Simulation summary

SiC7 (space group P-43m)
functional: DFT (LDA)
remark: doubtful: it includes the strain energy of another functional's geometry
mixing enthalpy (reference states: Si and C, both in space group Fd-3m): 436.3 meV/atom

zinc-blende indium antimonide, at 4 GPa
functional: DFT-PBEsol
cell volume per atom: 32.1 A^3/atom
observed: InSb (F-43m) at ambient pressure: volume 34.12 Å³/atom (diffraction)

alpha-tin, +3% biaxial strain in the (001) plane
functional: DFT-PBE
cell volume per atom: 37.9 A^3/atom
observed: unstrained Sn (Fd-3m): volume 34.19 Å³/atom (diffraction)

ordered Cd0.5Hg0.5Te (space group P3m1)
functional: DFT-PBE
ΔHf: -0.31 eV atom⁻¹

intermetallic AgLi (space group I4_1/amd)
functional: DFT-PBEsol
volumetric mass density: 6.146 g/cc
unit-cell parameter a: 3.913 Å
c: 8.102 Å
average distance from the Li site to its 12 nearest neighbors: 2.800 Å
observed: a = 3.961, c = 8.283 Å (powder diffraction); AgLi (CsCl type, Pm-3m): density 5.99 g/cm³

γ-magnesium orthosilicate, +1.6% biaxial strain in the (001) plane
functional: DFT-PBEsol
softest optical mode frequency at q = 0 (negative if unstable): 180.4 cm-1
directionally averaged lattice thermal conductivity κL at room temperature: 24.14 W/m·K
lattice thermal conductivity κ⊥ (normal to c) at room temperature: 22.95 W/m·K
lattice contribution to the c-axis thermal conductivity at room temperature: 26.52 W/m·K
mean phonon thermal conductivity κph at room temperature, excluding phonon-isotope scattering: 24.75 W/m·K
observed: unstrained Mg2SiO4 (forsterite, Pnma): thermal conductivity 5.12 W/(m K) (average over directions), thermal conductivity 3 W/(m K) (ceramic, approximate typical value)

ordered ZnSe0.5S0.5 (space group P-4m2)
functional: DFT-HSE06
remark: doubtful: it includes the strain energy of another functional's geometry
E_mix (ref. ZnSe and ZnS, both F-43m): 9.032 meV/atom

KTaO3 (space group Pm-3m), -3.6% biaxial strain in the (001) plane
functional: WC
electron band mass: 0.38 m_0
observed: unstrained KTaO3 (perovskite, Pm-3m): electron mass 0.8 m_e (density-of-states, Seebeck coefficient)

ordered Sn0.25Si0.75 (space group Fmm2), +1% biaxial strain in the (001) plane, other dimensions held
functional: r2SCAN0
calculated Eg: 1.34 eV

Ta2RuAl (space group I4/mmm)
functional: DFT-PBEsol
volumetric mass density: 12.91 g/cc
average nearest-neighbor distance ⟨dNN⟩: 2.724 Å
unit-cell parameter a: 3.853 Å
c: 8.489 Å
average distance from the Al site to its 12 nearest neighbors: 2.819 Å

CsCl-type InPd
functional: DFT-PBE
electronic density of states near the Fermi level (within about 0.2 eV): 0.341 states/eV per atom
average electron speed at the Fermi level: 10.48 10⁵ m/s

H-phase AlTi2C, -1.5% biaxial strain in the (0001) plane
functional: DFT-PBEsol
electronic density of states near the Fermi level (within about 0.2 eV): 0.356 states/eV per atom
energy relative to the unstrained structure: 7.071 meV/atom
avg. in-plane stress (+ = tension): -5.649 GPa